Calculated properties

HISS run on alpha-GeSe (Pnma), on the r2SCAN+rVV10 structure finished: theoretical band gap = 1.55 eV [experiment: band gap = 1.08 eV (powder, optical reflectance)]
r²SCANh run on sulvanite (VCu3S4) finished: volume = 19.6 Å³ per atom [experiment: volume = 19.59 Å³/atom (diffraction)]
RPBE run on Cu3N (Pm-3m) finished: highest phonon at Γ with LO-TO splitting = 606 cm⁻¹, LO phonon at Γ = 606 cm⁻¹
rev-vdW-DF2 run on orthorhombic ZrCaO3 (Pnma) finished: theoretical band gap = 4.04 eV